DFT results

crystal & space group & system & measured & method & remark & result \\
\hline
α-Ge & - & - & volume = 22.63 Å³/atom (298 K, diffraction) & DFT-LDA & - & volume 22.3 Å3/atom \\
Pb2InNbO6 & Amm2 & - & - & SevenNet-0 (machine-learned potential) & - & lowest Γ-point phonon frequency excluding acoustic modes (imaginary reported as negative) 48.39 1/cm \\
AuPd & R$\bar{3}$m, no. 166 & +1.2% uniaxial strain along [1-100] & - & r²SCAN & - & mean Fermi speed 5.250 10⁵ m/s \\
H$_{4}$FeO$_{2}$Cl$_{2}$ & C2/m, no. 12 & - & - & GGA-PBEsol & - & elastic-constant Debye temperature T$_{D}$ 273.5 K \\
Na3SI & R3m & - & - & GGA-PBE & - & formation energy from the elements -1.16 eV/atom \\
Sn$_{8}$CuAu & C222, no. 21 & - & - & PBEsol+SOC & doubtful & density of states within about 0.2 eV of the Fermi energy 0.453 states/eV per atom \\
tetragonal BaTiO3 & P4mm & -3% uniaxial strain along [001] & unstrained BaTiO3 (P4mm): electron mass = 6.5 m_e & GLLB-SC & - & m$_{e}$* 0.86 m_e \\
Sn$_{2}$InCuO$_{6}$ & Pmm2, no. 25 & - & - & GGA-PBEsol & - & formation energy from the elements -1.23 eV/atom \\
SiO$_{2}$ & P6$_{2}$22, no. 180 & -2% biaxial strain in the (0001) plane & SiO2 (amorphous): electron mass = 0.5 m_e (film, tunnelling effective mass, thermally grown thin oxide, Fowler-Nordheim tunnelling) & PBE+D3(BJ) & - & m$_{e}$* 1.05 m_e \\
SnCuTeSe & R3m, no. 160 & - & - & GGA-PBE & - & formation energy from the elements -0.16 eV/atom \\
Ti$_{3}$ZrSr$_{4}$O$_{12}$ & Pmmm, no. 47 & at 2 GPa & - & GGA-PBE & - & calculated band-gap energy 2.05 eV \\
TiRuO$_{4}$ & Cmmm, no. 65 & - & - & PET-OMat-S (machine-learned potential) & without LO-TO splitting & highest optical phonon frequency at Γ 707 1/cm \\
In$_{7}$P$_{6}$As & R3m, no. 160 & +1.6% biaxial strain in the (0001) plane & - & GGA-PBEsol & - & E$_{strain}$ 5.345 meV/atom; average in-plane stress (σ$_{xx}$ + σ$_{yy}$)/2 (tensile > 0) 2.049 GPa \\
CrSi2 & P6422 & +2.4% uniaxial strain along [0001] & unstrained CrSi2 (P6222): smallest direct gap = 0.67 eV (optical absorption) & GW (G0W0@PBE) & - & calculated direct band gap 0.772 eV \\
ordered Hg$_{0.5}$Zn$_{0.5}$Se & R$\bar{3}$m, no. 166 & - & - & PET-MAD-S 1.6 (machine-learned potential) & without LO-TO splitting & highest optical phonon frequency at Γ 163 1/cm \\
h-BN & - & -1% uniaxial strain along [11-20] & - & r²SCAN & - & m$_{e}$* 0.55 m_e \\
SnOS & P2$_{1}$3, no. 198 & - & - & HSE06@PBE & - & calculated band-gap energy 0.84 eV \\
tetragonal BaCaTi2O6 & P4mm & -1.5% biaxial strain in the (001) plane & - & rigid-ion Morse (force field) & doubtful: it relaxed to a cell whose proportions differ from the given one's by over 8% & E$_{strain}$ 4.581 meV/atom; average in-plane stress (σ$_{xx}$ + σ$_{yy}$)/2 (tensile > 0) -4.123 GPa \\
BiLiO$_{3}$ & R$\bar{3}$c, no. 167 & - & - & GGA-PBEsol & - & formation energy from the elements -1.25 eV/atom \\
Al$_{4}$Ni$_{3}$Co & R$\bar{3}$m, no. 166 & -1.5% biaxial strain in the (0001) plane & - & GGA-PBEsol & - & relative change in the (0001) interplanar spacing 0.861 % \\
Al$_{2}$O$_{3}$ & R3m, no. 160 & +2.4% uniaxial strain along [0001], other dimensions held & unstrained Al2O3 (α, R-3c): band gap = 8.8 eV (300 K) & HSE06@PBE & - & calculated band-gap energy 5.60 eV \\
Pb$_{2}$RuLi & Fm$\bar{3}$m, no. 225 & - & - & SevenNet-l3i5 (machine-learned potential) & without LO-TO splitting & highest optical phonon frequency at Γ 231 1/cm \\
AlGaB4N6 & Pm & -3% biaxial strain in the (001) plane, other dimensions held & - & GLLB-SC & - & calculated band-gap energy 4.32 eV \\
BiTeI & - & 2D sheet, -0.75% biaxial strain in its plane & - & GGA-PBE & - & E$_{strain}$ 0.709 meV/atom; avg. in-plane σ$_{2D}$ (tension > 0) -0.265 N/m \\